DFT results

| Formula | Symmetry | Theory | Mean atomic volume [Å^3/atom] | observed |
|---|---|---|---|---|
| InS | #166 | r2SCAN | 24 | InS (Pnnm): volume = 23.29 Å³/atom (diffraction) |